Al₂PAs (P4̄m2), +1.2% biaxial strain in the (001) plane; PET-MAD-S 1.6 (machine-learned potential); volume per atom 22.0 A^3/atom
Fe₃NiB₂ (Cmcm), +1% biaxial strain in the (001) plane; r2SCAN; volume per atom 9.1 A^3/atom
GaAl₅P₃Sb₃ (Cm); LDA; volume per atom 24.2 A^3/atom
KNaNiF₄ (Fmm2), -0.5% biaxial strain in the (001) plane; CHGNet 0.3.0 (machine-learned potential); volume per atom 14.5 A^3/atom
B2 SiRu; PBE+rVV10L; volume per atom 12.6 A^3/atom
PbV₃Ge₄ (Amm2); SevenNet-0 (machine-learned potential) (remark: doubtful: it relaxed to a cell whose proportions differ from the given one's by over 8%); volume per atom 17.1 A^3/atom
MgNi₂O₃ (P3̄m1), -1% biaxial strain in the (0001) plane; rigid-ion Morse (force field); volume per atom 9.2 A^3/atom
WMo₇N₈ (P2/m), -0.5% biaxial strain in the (100) plane; SevenNet-0 (machine-learned potential); volume per atom 10.2 A^3/atom
BaSrTiSnO₆ (I4̄); PBEsol; volume per atom 13.0 A^3/atom
NbV2In (Ama2), -1.5% biaxial strain in the (001) plane; PBE; volume per atom 16.5 A^3/atom
BP (R3̄m); PBEsol; volume per atom 11.8 A^3/atom; vs lab value: BP (F-43m): volume 11.77 Å³/atom (diffraction)
Ta₂V₃Si (P6₃/mmc); SevenNet-0 (machine-learned potential); volume per atom 14.8 A^3/atom
rock-salt CdO; PBE+D3; volume per atom 13.6 A^3/atom; vs lab value: volume 12.95 Å³/atom (diffraction)
MgO (Fm3̄m); PBE+D3(BJ); volume per atom 9.5 A^3/atom; vs lab value: volume 9.34 Å³/atom (300 K, diffraction)
V₂Co₉Ni₃As₇ (P6̄); PBE; volume per atom 12.7 A^3/atom
RuNi₂Ga (Fm3̄m); PBE; volume per atom 12.6 A^3/atom
GeSb2Se4 (R-3m); vdW-DF-C09; volume per atom 24.6 A^3/atom
SnGeSi (Cm), +1.6% biaxial strain in the (001) plane; GFN1-xTB (tight binding); volume per atom 26.2 A^3/atom
FePtPd₂ (F4̄3m); SevenNet-0 (machine-learned potential); volume per atom 14.7 A^3/atom
Sr₂In₂AlPb (P3m1); PBE; volume per atom 30.8 A^3/atom
TiW (Pm3̄m); EAM (force field); volume per atom 16.6 A^3/atom
CrVN₂ (I4mm); PBEsol; volume per atom 10.0 A^3/atom
RbCuInN₂ (P4̄m2); PET-OMat-S (machine-learned potential); volume per atom 20.3 A^3/atom
Na2BiVO6 (R3); PBE; volume per atom 12.4 A^3/atom
LiAgAuSn (F4̄3m); r2SCAN+D3(BJ); volume per atom 17.6 A^3/atom
K₂BiAsSnS₆ (P3); LDA; volume per atom 25.2 A^3/atom
rock-salt ZnO, +0.8% biaxial strain in the (001) plane; PET-OMat-S (machine-learned potential); volume per atom 10.3 A^3/atom; vs lab value: unstrained ZnO (P63mc): volume 11.90 Å³/atom (298 K, diffraction)
LaLuAl2O6 (I-42m), +2% biaxial strain in the (001) plane; PBEsol; volume per atom 10.5 A^3/atom
Pb₃GeSn₂ (Cm); LAK; volume per atom 39.5 A^3/atom
LiAc₄HgGe₂ (R3̄m); PET-OMat-S (machine-learned potential); volume per atom 31.1 A^3/atom
NaKCoF₄ (I4mm); PBEsol; volume per atom 14.1 A^3/atom
In₆AlSb₅As₂ (R3m); PBEsol; volume per atom 32.0 A^3/atom